At the SevenNet-0 (machine-learned potential) level, PdNiSi2 in Pmn21, No. 31 (uniaxial strain ∥ [010]: -3%) (remark: doubtful: it relaxed to a cell whose proportions differ from the given one's by over 8%) shows an atomic volume of 14 Å3/atom.
At the r2SCAN+rVV10 level, NbSi6C7 in R3m, No. 160 shows an atomic volume of 11 Å3/atom.
When HfN (Fm-3m) is measured, the volume is 11.53 Å³/atom (diffraction). According to PW91, HfN in F-43m, No. 216 has an atomic volume of 15 Å3/atom.
In the lab, Bi (R-3m) shows a volume of 35.07 Å³/atom (78 K, diffraction). According to PBE+D3(BJ), Bi-I has an atomic volume of 35 Å3/atom.